* W3SeO12 [Pmmm]: MACE-MPA-0 (machine-learned potential) volume per atom 14 Å^3/atom
* PbZrO3 (lead zirconium oxide) [Amm2], +0.8% biaxial strain in the (010) plane: r²SCAN volume per atom 15 Å^3/atom [measured: unstrained PbZrO3 (Amm2): volume 14.36 Å³/atom (diffraction)]
* Ga4SbAs3 [P-43m]: GGA-PBE volume per atom 26 Å^3/atom
* PtNi3Si4 [Pm], at 7.5 GPa: PET-OMat-S (machine-learned potential) volume per atom 12 Å^3/atom